Computed values

Within DFT (r2SCAN), MnLiSb (space group #129) is found to have a unit-cell parameter a of 4.523 Å and a c-axis lattice parameter of 6.613 Å.
Sn5S2Se8 (space group C2/m) was studied in HSE06+D3, where its unit-cell parameter a equals 14.28 Å, its b-axis length equals 3.782 Å, its c-axis lattice parameter equals 14.48 Å, its mass per unit volume equals 5.476 g/cm³, its nearest-neighbor distance averaged over all atoms equals 2.644 Å and its conventional unit-cell parameter β equals 91.84 deg.
Within DFT (PBEsol), Ag<sub>2</sub>Au<sub>5</sub>Zr (space group #139) is found to have a unit-cell parameter a of 4.212 Å, a c-axis lattice parameter of 15.66 Å, a mass per unit volume of 15.44 g/cm³, a nearest-neighbor distance averaged over all atoms of 2.858 Å and an avg. distance from Zr to its 12 NNs of 2.912 Å.
A Se atom occupying a Sn lattice site in SnCu<sub>2</sub>Te<sub>3</sub> (space group #8) (1 in 5) was studied in DFT (r2SCAN), where its unit-cell parameter a equals 7.535 Å, its b-axis length equals 12.88 Å, its c-axis lattice parameter equals 4.315 Å, its average distance from the dopant site to its 4 nearest neighbors equals 2.930 Å and its ΔV<sub>atom</sub>/V<sub>atom</sub> equals -0.634 %.
A Mo atom occupying a Zr lattice site (site 1 of 2) in Zr<sub>6</sub>HfSc (space group #187) (1 in 18) was studied in DFT (r2SCAN), where its unit-cell parameter a equals 6.444 Å, its c-axis lattice parameter equals 5.093 Å, its average distance from the dopant site to its 12 nearest neighbors equals 3.136 Å and its ΔV<sub>atom</sub>/V<sub>atom</sub> equals -1.967 %.
Within DFT (r2SCAN), a S atom occupying a N lattice site in Ga<sub>2</sub>MgGeN<sub>4</sub> (space group #121) (1 in 20) is found to have a unit-cell parameter a of 4.632 Å, a c-axis lattice parameter of 8.940 Å, an average distance from the dopant site to its 4 nearest neighbors of 2.301 Å and a ΔV<sub>atom</sub>/V<sub>atom</sub> of 4.004 %.
ZrCr6P4 (space group P-6m2) was studied in DFT (r2SCAN), where its unit-cell parameter a equals 7.024 Å and its c-axis lattice parameter equals 3.182 Å.
Within DFT (r2SCAN), a Bi atom occupying an As lattice site in chalcopyrite cadmium tin arsenide (1 in 16) is found to have a unit-cell parameter a of 6.192 Å, a c-axis lattice parameter of 12.07 Å, an average distance from the dopant site to its 4 nearest neighbors of 2.856 Å and a ΔV<sub>atom</sub>/V<sub>atom</sub> of 1.835 %.
Within DFT (r2SCAN), GaPdCaSr (space group #5) is found to have a unit-cell parameter a of 4.402 Å, a b-axis length of 11.44 Å and a c-axis lattice parameter of 4.400 Å.
Within DFT (r2SCAN), a Ni atom occupying a Si lattice site (next to 3 Ru, 4 Sc and 2 Ti) in Ru<sub>3</sub>TiSc<sub>2</sub>Si<sub>3</sub> (space group #8) (1 in 9) is found to have a unit-cell parameter a of 6.884 Å, a b-axis length of 11.85 Å, a c-axis lattice parameter of 3.263 Å, an average distance from the dopant site to its 9 nearest neighbors of 2.610 Å and a ΔV<sub>atom</sub>/V<sub>atom</sub> of -0.684 %.
Within DFT (r2SCAN), a Li atom occupying a Cd lattice site (site 2 of 4) in ordered Cd<sub>0.5</sub>Zn<sub>0.5</sub>S<sub>0.5</sub>Se<sub>0.5</sub> (space group #160) (1 in 12) is found to have a unit-cell parameter a of 4.019 Å, a c-axis lattice parameter of 81.13 Å, an average distance from the dopant site to its 4 nearest neighbors of 2.421 Å and a ΔV<sub>atom</sub>/V<sub>atom</sub> of -1.390 %.
RuTa (space group #123) was studied in DFT (r2SCAN), where its unit-cell parameter a equals 3.051 Å, its c-axis lattice parameter equals 3.391 Å, its mass per unit volume equals 14.84 g/cm³, its nearest-neighbor distance averaged over all atoms equals 2.744 Å and its avg. distance from Ta to its 14 NNs equals 2.924 Å. When it is measured, a = 3.155, c = 3.206 Å (diffraction) and the density is 14.83 g/cm³ (L1_0).
Hg<sub>3</sub>SSe<sub>2</sub> (space group #9) was studied in DFT (r2SCAN), where its unit-cell parameter a equals 7.463 Å, its b-axis length equals 12.94 Å and its c-axis lattice parameter equals 7.460 Å.
Within DFT (r2SCAN), a Cd atom occupying a Cu lattice site in Cu3Au-type Cu<sub>3</sub>Pt (1 in 24) is found to have a unit-cell parameter a of 3.706 Å, an average distance from the dopant site to its 12 nearest neighbors of 2.688 Å and a ΔV<sub>atom</sub>/V<sub>atom</sub> of 1.901 %.
A Pt atom occupying a Te lattice site (6-fold site) in Te<sub>4</sub>O<sub>9</sub> (space group #148) (1 in 8) was studied in r²SCAN+rVV10, where its unit-cell parameter a equals 9.318 Å, its c-axis lattice parameter equals 14.17 Å, its average distance from the dopant site to its 6 nearest neighbors equals 1.963 Å and its ΔV<sub>atom</sub>/V<sub>atom</sub> equals -1.689 %.
Within DFT (r2SCAN), ordered Ga<sub>0.2</sub>Al<sub>0.8</sub>As<sub>0.4</sub>Sb<sub>0.6</sub> (space group #8) is found to have a unit-cell parameter a of 7.307 Å, a b-axis length of 4.233 Å, a c-axis lattice parameter of 17.41 Å, a mass per unit volume of 4.315 g/cm³, a nearest-neighbor distance averaged over all atoms of 2.542 Å and an avg. distance from Ga to its 4 NNs of 2.621 Å.
Within DFT (r2SCAN), a Pd atom occupying a Cu lattice site (site 2 of 3) in eta2-CuAl (1 in 15) is found to have a unit-cell parameter a of 11.99 Å, a b-axis length of 4.076 Å, a c-axis lattice parameter of 6.876 Å, an average distance from the dopant site to its 11 nearest neighbors of 2.617 Å and a ΔV<sub>atom</sub>/V<sub>atom</sub> of 0.975 %.
Within DFT (r2SCAN), V substituting for Si in hexagonal WSi2 (space group P6222) (1 in 18) is found to have a unit-cell parameter a of 4.610 Å, a c-axis lattice parameter of 6.586 Å, an average distance from the dopant site to its 10 nearest neighbors of 2.628 Å and a ΔV<sub>atom</sub>/V<sub>atom</sub> of 0.989 %.
Within DFT (r2SCAN), Hf<sub>3</sub>Se (space group #63) is found to have a unit-cell parameter a of 3.564 Å, a b-axis length of 10.23 Å, a c-axis lattice parameter of 8.770 Å, a mass per unit volume of 12.76 g/cm³, a nearest-neighbor distance averaged over all atoms of 2.752 Å and a minimum interatomic distance of 2.726 Å.
Within DFT (r2SCAN), K substituting for Sr in SrCaAg2 (space group P4/mmm) (1 in 8) is found to have a unit-cell parameter a of 3.820 Å, a c-axis lattice parameter of 7.542 Å, an average distance from the dopant site to its 14 nearest neighbors of 3.636 Å and a ΔV<sub>atom</sub>/V<sub>atom</sub> of 0.708 %.
Ge substituting for Ga (site 2 of 2) in Sc5Ga3 (space group C2/m) (1 in 12) was studied in DFT (PBEsol), where its unit-cell parameter a equals 7.974 Å, its b-axis length equals 13.83 Å, its c-axis lattice parameter equals 5.867 Å, its average distance from the dopant site to its 9 nearest neighbors equals 2.903 Å and its ΔV<sub>atom</sub>/V<sub>atom</sub> equals -0.238 %.
A Mg atom occupying an In lattice site (12-fold site) in In<sub>4</sub>Ni (space group #166) (1 in 28) was studied in DFT (r2SCAN) (remark: doubtful: the cells may differ in a second way, such as a distortion that only some of them made, so their differences needn't come from the stated change), where its unit-cell parameter a equals 7.004 Å, its c-axis lattice parameter equals 8.521 Å, its average distance from the dopant site to its 12 nearest neighbors equals 3.403 Å and its ΔV<sub>atom</sub>/V<sub>atom</sub> equals -1.006 %.
Ti4NbN4 (space group I4/m) was studied in DFT (r2SCAN), where its unit-cell parameter a equals 6.707 Å, its c-axis lattice parameter equals 4.264 Å, its mass per unit volume equals 5.894 g/cm³, its nearest-neighbor distance averaged over all atoms equals 2.077 Å and its minimum interatomic distance equals 2.066 Å.
An As atom occupying a S lattice site (next to 1 Sn and 2 Ti) in a sheet of SnTi<sub>2</sub>Hf<sub>2</sub>S<sub>10</sub> (1 in 30) was studied in DFT (r2SCAN), where its unit-cell parameter a equals 3.551 Å, its b-axis length equals 31.25 Å, its thickness between the outermost atoms equals 3.449 Å, its average distance from the dopant site to its 3 nearest neighbors equals 2.702 Å and its relative variation of the area per atom equals -0.074 %.